[HISS] YOI (space group #129): calculated smallest direct gap = 5.077 eV
[hybrid DFT (HSE06)] In2BiLaO6 (space group #31), (010) biaxial strain, ε = +1%: onset of strong absorption (10 per μm) = 4.484 eV, reflectance at 589 nm = 15.98 %, refractive index at 589 nm = 2.332, extinction coefficient at 589 nm = 0.000, refractive index at 193 nm = 2.522, extinction coefficient at 193 nm = 1.270
[GFN1-xTB (tight binding)] ordered WS0.75Se1.25 (space group #6), (001) biaxial strain, ε = -1.6% (remark: doubtful: it relaxed to a cell whose proportions differ from the given one's by over 8%): mean electron effective mass = 0.54 electron masses
[r2SCAN+D3(BJ)] TaRe3S5Te3 (space group Pm): formation energy = -0.51 eV per atom
[DFT (PBEsol)] Cr9W4 (space group #166): density of states within about 0.4 eV of the Fermi level = 1.115 states/eV per atom, shear modulus (Hill average) = 98.21 GPa, Young's modulus (Hill average) = 265.1 GPa, elastic constant C11 = 426.5 GPa, elastic constant C12 = 252.3 GPa, elastic constant C13 = 203.6 GPa
[hybrid DFT (HSE06)] SiS2 (space group #20): density = 2.110 g/cm³, mean distance to the nearest neighbour = 2.130 Å, lattice constant a = 5.479 Å, lattice constant b = 10.61 Å, lattice constant c = 9.983 Å, mean distance from the S site to its 2 nearest neighbours = 2.136 Å [observed: SiS2 (orthorhombic, Ibam): density 2.04 g/cm³]
[HSE06+D3] C10H6Se2 (space group #2), 0.5 GPa: volume = 11.7 Å³ per atom [observed: C10H6Se2 (P-1) at ambient pressure: volume 12.25 Å³/atom (298 K, diffraction)]
[DFT (PBEsol)] ordered Ba0.5Sr0.5O2 (space group #12): transverse speed of sound in a polycrystal = 2.375 km/s, elastic Debye temperature = 316.8 K